MnSb2F12 (P-1): theory against experiment

### Volume
| source | value | notes |
|---|---|---|
| expt. | 14.37 Å³/atom | diffraction |
| rVV10 | 13.94 Å³/atom | calculated |
| DFT-PBE | 16.95 Å³/atom | calculated |
| r2SCAN+U+rVV10 | 13.3 Å³/atom | calculated |
| rev-vdW-DF2 | 13.84 Å³/atom | calculated |
| DFT (LDA) | 12.67 Å³/atom | calculated |
| r2SCAN+rVV10 | 13.26 Å³/atom | calculated |